## L21 Cu₂NiSn
GGA-PBEsol results
formation energy: 0.00 eV/atom
experiment: Cu2NiSn (alloy, Fm-3m): formation enthalpy -56.39 kJ/mol (298 K, tin solution drop calorimetry)